DFT results

We ran G0W0@r2SCAN on Ca1 N2 Sn1 (R-3m) (start: r²SCAN) and found that its smallest direct quasiparticle gap from G0W0 on top of r2SCAN is 2.95 eV and its Eg,dir − Eg (G0W0 on r2SCAN) is 0.00 eV. As measured, it has a band gap of 2.3 eV (UV-vis diffuse reflectance).
When Ba25 O32 Ra7 (Pm-3m) is calculated with r²SCAN, the bulk modulus B0 is 74 GPa.
We ran HSE06 on ordered Ba0.5Sr0.5MgTaN3 (P2_1/m) and found that its calculated band gap Eg is 2.70 eV.
We ran PBEsol on the (1 0 0) Mg11 S16 Sc1 Zn4 surface (I4/mmm) and found that its surface formation energy is 0.50 J/m².
When O6 Rb1 Ti2 Y1 (P4/mmm) is calculated with r2SCAN+rVV10, the area-weighted mean surface energy from the Wulff construction is 0.71 J/m², the fractional area of the dominant set of symmetry-equivalent faces on the Wulff polyhedron is 50 %, the flatness of the minimum-surface-energy crystal shape is 2.11, the degree of elongation of the equilibrium particle shape is 1, the equilibrium crystal shape (ECS) sphericity Ψ is 0.84 and the formation energy of a 5 nm nanoparticle is -3.261 eV/atom.
When CaY3CuAu3Si4 (P63/mmc) is calculated with PBEsol, the formation energy per atom is -0.80 eV/atom.
When As16 Ca7 Mn16 Zn1 (Cm) is calculated with r²SCAN, the cell volume per atom is 21.5 Å^3/atom.
We ran Slack's formula on r2SCAN's elastic constants on K1 La4 O4 Te3 Tl1 (Cmmm) and found that its κL (Slack, 300 K) is 0.6 W/(m·K).
When the (01-18) C3 N1 Sc1 Zr3 surface (R3m) is calculated with learned potential, on a structure that it relaxed and DFT didn't, the MLIP adsorption energy of H (MLIP-relaxed structure, no DFT relaxation) is -1.07 eV.
We ran r²SCAN on Nb3ReOs (R-3m) and found that its formation energy per atom is -0.32 eV/atom.
We ran band alignment (HSE06, as a correction to r2SCAN) on the (11-20) surface of YAlO3 (R-3c) (against: GaAs) (remark: about 0.8 eV less on a face of like energy) and found that its Ev(GaAs) − Ev at the HSE06 level is 2.40 eV and its limiting energy barrier from GaAs at the lowest-energy facet with the HSE06 hybrid functional is 2.40 eV.
We ran r²SCAN on half-Heusler ZrPdSn and found that its modulus of elasticity in shear is 62 GPa and its Young's modulus of elasticity is 160 GPa.
We ran DD-RSH-CAM with spin-orbit coupling on Ge1 Hf1 Na2 O5 (P2_1/c) and found that its calculated DD-RSH-CAM direct–fundamental gap difference Eg,dir − Eg is 0.00 eV.
When Be2PN3 (Cmc21) is calculated with DD-RSH-CAM, the calculated DD-RSH-CAM direct–fundamental gap difference Eg,dir − Eg is 0.13 eV.
We ran r2SCAN+U on Co1 O24 V5 Y6 (F222) and found that its max. atomic moment is 2.37 μB, its magnetisation μ0M is 0.10 T and its FM stabilisation energy against the most favourable competing order is 115.9 meV per magnetic atom.
When Al4 Ba1 Ni1 Si2 (R-3m) is calculated with r²SCAN, the calculated band gap Eg is 0.00 eV.
We ran HSE06 on Be1 O1 (Pm-3n) and found that its calculated minimum direct energy gap is 7.06 eV. In the lab, Be1 O1 (wurtzite, P63mc) shows a band gap of 10.6 eV.
When the (001) surface of BaSr2PdBO2N (P4/nmm) is calculated with r2SCAN+rVV10, the surface formation energy is 0.42 J/m².
When neutral V_{Ga} in B4 Ga2 Ti1 W2 (Immm) is calculated with r²SCAN, the change in net spin moment caused by a single vacancy is 0.00 μB.
When La2BiO2 (I4/mmm) is calculated with r2SCAN+rVV10, the formation energy per atom is -2.96 eV/atom.
When LuMgCu4 (F-43m) is calculated with r²SCAN, the modulus of elasticity in shear is 54 GPa and the Young's modulus of elasticity is 139 GPa.
When Cs1 Cu1 S3 Sn1 (P4/mcc) is calculated with HSE06, the net magnetic moment μ is 0.00 μB per atom.
When As1 Ga2 Ge2 Te1 (P-3m1) is calculated with r²SCAN, the modulus of elasticity in shear is 23 GPa and the Young's modulus of elasticity is 55 GPa.
When Li3 Mg1 N4 Sc1 Zr1 (Cm) is calculated with r²SCAN, the modulus of elasticity in shear is 113 GPa and the Young's modulus of elasticity is 267 GPa.